Calculated properties

Boltzmann equation in r²SCAN+rVV10 run on ordered Mg0.75Zn0.25Se [P-43m, No. 215] finished: share of the lattice thermal conductivity that is tunnelling between modes at 300 K by the Boltzmann equation in r2SCAN = 1.02 %, ratio of the best direction's lattice thermal conductivity to the worst's at 300 K by the Boltzmann equation in r2SCAN = 1.00, lattice thermal conductivity in its worst direction at 300 K by the Boltzmann equation in r2SCAN = 15.57 W/(m K), mean width of the phonons, as a share of their frequency, at 300 K by the Boltzmann equation in r2SCAN = 0.72 %, mean lattice thermal conductivity at 300 K by the Boltzmann equation in r2SCAN = 15.57 W/(m K)
Boltzmann equation in r²SCAN run on spinel CdIn2O4 [Fd-3m] finished: share of the lattice thermal conductivity that is tunnelling between modes at 300 K by the Boltzmann equation in r2SCAN = 3.23 %, ratio of the best direction's lattice thermal conductivity to the worst's at 300 K by the Boltzmann equation in r2SCAN = 1.00, lattice thermal conductivity in its worst direction at 300 K by the Boltzmann equation in r2SCAN = 16.54 W/(m K), mean width of the phonons, as a share of their frequency, at 300 K by the Boltzmann equation in r2SCAN = 1.43 %, mean lattice thermal conductivity at 300 K by the Boltzmann equation in r2SCAN = 16.54 W/(m K), mean lattice thermal conductivity in r2SCAN at 300 K in grains of 20 nm = 3.76 W/(m K)
Boltzmann equation in r²SCAN+rVV10 run on In2TeS4 [I4/m, No. 87] finished: share of the lattice thermal conductivity that is tunnelling between modes at 300 K by the Boltzmann equation in r2SCAN = 3.00 %, ratio of the best direction's lattice thermal conductivity to the worst's at 300 K by the Boltzmann equation in r2SCAN = 1.14, lattice thermal conductivity in its worst direction at 300 K by the Boltzmann equation in r2SCAN = 3.97 W/(m K), mean width of the phonons, as a share of their frequency, at 300 K by the Boltzmann equation in r2SCAN = 2.90 %, mean lattice thermal conductivity in r2SCAN with dispersion forces at 300 K = 4.16 W/(m K)
Boltzmann equation in r²SCAN run on Sr3AsP2 [P-62m, No. 189] finished: share of the lattice thermal conductivity that is tunnelling between modes at 300 K by the Boltzmann equation in r2SCAN = 4.57 %, ratio of the best direction's lattice thermal conductivity to the worst's at 300 K by the Boltzmann equation in r2SCAN = 1.04, lattice thermal conductivity in its worst direction at 300 K by the Boltzmann equation in r2SCAN = 3.65 W/(m K), mean width of the phonons, as a share of their frequency, at 300 K by the Boltzmann equation in r2SCAN = 1.51 %, mean lattice thermal conductivity at 300 K by the Boltzmann equation in r2SCAN = 3.70 W/(m K), mean lattice thermal conductivity in r2SCAN at 300 K in grains of 20 nm = 1.56 W/(m K)
Boltzmann equation in r²SCAN run on SnRhTa [F-43m, No. 216] finished: share of the lattice thermal conductivity that is tunnelling between modes at 300 K by the Boltzmann equation in r2SCAN = 0.41 %, ratio of the best direction's lattice thermal conductivity to the worst's at 300 K by the Boltzmann equation in r2SCAN = 1.00, lattice thermal conductivity in its worst direction at 300 K by the Boltzmann equation in r2SCAN = 19.14 W/(m K), mean width of the phonons, as a share of their frequency, at 300 K by the Boltzmann equation in r2SCAN = 0.56 %, mean lattice thermal conductivity in r2SCAN at 300 K = 19.1 W/(m K)
Boltzmann equation in r²SCAN run on ZrCs2O3 [Cmcm, No. 63] finished: share of the lattice thermal conductivity that is tunnelling between modes at 300 K by the Boltzmann equation in r2SCAN = 12.84 %, ratio of the best direction's lattice thermal conductivity to the worst's at 300 K by the Boltzmann equation in r2SCAN = 4.54, lattice thermal conductivity in its worst direction at 300 K by the Boltzmann equation in r2SCAN = 0.74 W/(m K), mean width of the phonons, as a share of their frequency, at 300 K by the Boltzmann equation in r2SCAN = 4.85 %, mean lattice thermal conductivity in r2SCAN at 300 K = 1.69 W/(m K)
Boltzmann equation in r²SCAN+rVV10 run on BeMgGe2As4 [I-4, No. 82] finished: share of the lattice thermal conductivity that is tunnelling between modes at 300 K by the Boltzmann equation in r2SCAN = 0.23 %, ratio of the best direction's lattice thermal conductivity to the worst's at 300 K by the Boltzmann equation in r2SCAN = 1.08, lattice thermal conductivity in its worst direction at 300 K by the Boltzmann equation in r2SCAN = 22.54 W/(m K), mean width of the phonons, as a share of their frequency, at 300 K by the Boltzmann equation in r2SCAN = 0.57 %, mean lattice thermal conductivity in r2SCAN with dispersion forces at 300 K = 23.7 W/(m K)
Boltzmann equation in r²SCAN run on sanmartinite (WZnO4) finished: share of the lattice thermal conductivity that is tunnelling between modes at 300 K by the Boltzmann equation in r2SCAN = 8.40 %, ratio of the best direction's lattice thermal conductivity to the worst's at 300 K by the Boltzmann equation in r2SCAN = 2.48, lattice thermal conductivity in its worst direction at 300 K by the Boltzmann equation in r2SCAN = 2.59 W/(m K), mean width of the phonons, as a share of their frequency, at 300 K by the Boltzmann equation in r2SCAN = 2.50 %, mean lattice thermal conductivity in r2SCAN at 300 K = 4.37 W/(m K); vs experiment: thermal conductivity = 4.54 W/(m K) (along c, 300 K, steady-state longitudinal heat flow)
Boltzmann equation in r²SCAN run on WLa6O12 [R-3, No. 148] finished: share of the lattice thermal conductivity that is tunnelling between modes at 300 K by the Boltzmann equation in r2SCAN = 11.78 %, ratio of the lattice thermal conductivity in r2SCAN at 300 K in the best direction to that in the worst = 1.32, lattice thermal conductivity in r2SCAN at 300 K in the worst direction = 3.26 W/(m K), mean width of the phonons, as a share of their frequency, in r2SCAN at 300 K = 2.8 %, mean lattice thermal conductivity at 300 K by the Boltzmann equation in r2SCAN = 3.62 W/(m K)
Boltzmann equation in r²SCAN run on Suzuki-phase MgNa6Br8 finished: share of the lattice thermal conductivity that is tunnelling between modes at 300 K by the Boltzmann equation in r2SCAN = 19.86 %, ratio of the best direction's lattice thermal conductivity to the worst's at 300 K by the Boltzmann equation in r2SCAN = 1.00, lattice thermal conductivity in its worst direction at 300 K by the Boltzmann equation in r2SCAN = 0.95 W/(m K), mean width of the phonons, as a share of their frequency, at 300 K by the Boltzmann equation in r2SCAN = 7.49 %, mean lattice thermal conductivity at 300 K by the Boltzmann equation in r2SCAN = 0.95 W/(m K), mean lattice thermal conductivity in r2SCAN at 300 K in grains of 20 nm = 0.662 W/(m K)
Boltzmann equation in r²SCAN run on Zr3GeO8 [I-42m] finished: share of the lattice thermal conductivity that is tunnelling between modes at 300 K by the Boltzmann equation in r2SCAN = 11.00 %, ratio of the lattice thermal conductivity in r2SCAN at 300 K in the best direction to that in the worst = 1.27, lattice thermal conductivity in r2SCAN at 300 K in the worst direction = 3.82 W/(m K), mean width of the phonons, as a share of their frequency, in r2SCAN at 300 K = 2.3 %, mean lattice thermal conductivity at 300 K by the Boltzmann equation in r2SCAN = 4.52 W/(m K)
Boltzmann equation in r²SCAN run on Al9Si2O19B [Cm, No. 8] finished: share of the lattice thermal conductivity that is tunnelling between modes at 300 K by the Boltzmann equation in r2SCAN = 5.55 %, ratio of the best direction's lattice thermal conductivity to the worst's at 300 K by the Boltzmann equation in r2SCAN = 1.59, lattice thermal conductivity in its worst direction at 300 K by the Boltzmann equation in r2SCAN = 10.03 W/(m K), mean width of the phonons, as a share of their frequency, at 300 K by the Boltzmann equation in r2SCAN = 0.84 %, mean lattice thermal conductivity in r2SCAN at 300 K = 12.8 W/(m K)
Boltzmann equation in r²SCAN run on MgSe2O5 [Pbcn, No. 60] finished: share of the lattice thermal conductivity that is tunnelling between modes at 300 K by the Boltzmann equation in r2SCAN = 12.62 %, mean width of the phonons, as a share of their frequency, at 300 K by the Boltzmann equation in r2SCAN = 2.19 %
Boltzmann equation in r²SCAN run on ZnO2 [Pa-3] finished: share of the lattice thermal conductivity that is tunnelling between modes at 300 K by the Boltzmann equation in r2SCAN = 3.50 %, ratio of the best direction's lattice thermal conductivity to the worst's at 300 K by the Boltzmann equation in r2SCAN = 1.00, lattice thermal conductivity in its worst direction at 300 K by the Boltzmann equation in r2SCAN = 12.86 W/(m K), mean width of the phonons, as a share of their frequency, at 300 K by the Boltzmann equation in r2SCAN = 2.35 %, mean lattice thermal conductivity in r2SCAN at 300 K = 12.9 W/(m K)
Boltzmann equation in r²SCAN+rVV10 run on Ga5As3Te3 [Pmm2, No. 25] finished: share of the lattice thermal conductivity that is tunnelling between modes at 300 K by the Boltzmann equation in r2SCAN = 0.97 %, mean width of the phonons, as a share of their frequency, at 300 K by the Boltzmann equation in r2SCAN = 0.72 %
Boltzmann equation in r²SCAN run on Cu2GeO3 [Cmc21, No. 36] finished: share of the lattice thermal conductivity that is tunnelling between modes at 300 K by the Boltzmann equation in r2SCAN = 15.75 %, ratio of the best direction's lattice thermal conductivity to the worst's at 300 K by the Boltzmann equation in r2SCAN = 1.64, lattice thermal conductivity in r2SCAN at 300 K in the worst direction = 1.68 W/(m K), mean width of the phonons, as a share of their frequency, at 300 K by the Boltzmann equation in r2SCAN = 4.26 %, mean lattice thermal conductivity at 300 K by the Boltzmann equation in r2SCAN = 2.10 W/(m K)